Computed values

Within r²SCAN, monoclinic Au6As3Te2Se (Cm) is found to have an E_f of 0.05 eV atom⁻¹.
When ScN (Fm-3m) is measured, the volume is 10.94 Å³/atom (diffraction). Within TM, zinc blende ScN (F-43m) is found to have a volume of 14.6 Å3/atom.
Li2Ga2SeTe3 (C2) was studied in r²SCAN, where its E_f equals -0.82 eV atom⁻¹.
tetragonal B7N4P3 (I-4m2) was studied in TASK (remark: doubtful), where its direction-averaged hole mass m_h (harmonic mean) equals 0.311 m0.
Within rSCAN, orthorhombic KPH2 (Imm2) is found to have a theoretical E_g^dir of 2.523 eV.
La3Sb2S (P-3m1) was studied in HISS, where its density of states N(E) averaged over approximately E_F ± 0.2 eV equals 0.297 states/eV per atom.
Cs2Y2S3Te (P3m1) (-1.5% biaxial strain in the (0001) plane) was studied in SCAN, where its volume equals 30.6 Å3/atom.
Within LDA, AlB4N5 (I-4m2) (-1% uniaxial strain along [110]) is found to have a theoretical electronic band gap of 3.11 eV.